## monoclinic As2 In5 P3 (space group No. 8), neutral In vacancy (site 3 of 5), 30-atom cell
DFT (PBEsol) results
calculated occupied-unoccupied gap: 0.000 eV

## HfSnS4 (space group Imma)
vdW-DF results
conduction-band effective mass: 0.27 m0

## Au2InGa2 (space group P63/mmc)
DFT (PBE) results
average volume per atom: 21.1 Å3/atom

## trigonal S4 Ti1 Zr1 (space group No. 156), neutral Ti vacancy, 24-atom cell, from the pure elements
DFT-LDA results
remark: doubtful: it includes the strain energy of another functional's geometry
E_f: 7.40 eV

## monoclinic yttrium chloride (space group No. 12)
PBE+D3(BJ) results
average volume per atom: 29.5 Å3/atom
experiment: volume 31.05 Å³/atom (diffraction)

## rhombohedral As1 Eu1 I1 Sr1 (space group No. 160), (11-20)-oriented surface, 4.5 Å film
HSE06 hybrid DFT results
electron affinity: 2.13 eV

## B2 cobalt aluminide (space group No. 221), (110)-oriented surface, 7.9 Å film
DFT-LDA results
E_vac − EF: 5.12 eV

## trigonal Al2 Ca1 Si2 (space group No. 164)
DFT-LDA results
mean density of states in a window of roughly ±0.2 eV centred on EF: 0.145 states/eV per atom

## trigonal Al3 As4 Ga3 P2 (space group No. 156), Sn-for-Ga substitution (site 1 of 3), 1 in 9
DFT (PBEsol) results
substitution energy E_sub: 1.42 eV

## hexagonal Au1 Sc1 Si1 (space group No. 187), (11-20)-oriented surface, 4.2 Å film
DFT (PBEsol) results
E_vac − EF: 4.44 eV

## hexagonal Sc2 Si3 Y2 (space group No. 187)
DFT (PBEsol) results
mean density of states in a window of roughly ±0.4 eV centred on EF: 0.551 states/eV per atom

## t-hafnium oxide, (100)-oriented surface, 3.6 Å film
DFT (PBEsol) results
E_vac − E_VBM: 6.25 eV

## tetragonal C2 Nb1 Ta1 (space group No. 123), (110)-oriented surface, 4.4 Å film
rev-vdW-DF2 results
remark: doubtful: it includes the strain energy of another functional's geometry
E_surf: 2.07 J m⁻²

## orthorhombic Ge1 S4 Sb1 Sc1 (space group No. 22)
PET-MAD-S 1.6 (machine-learned potential) results
average volume per atom: 21.9 Å3/atom

## Al4 O2 Se1 Te1, sheet
MS2 results
remark: doubtful
E_vac − E_VBM: 4.13 eV

## hexagonal Bi1 Na6 Sb1 (space group No. 187), (11-20)-oriented surface, 13.4 Å film
vdW-DF-cx results
electron affinity: 3.53 eV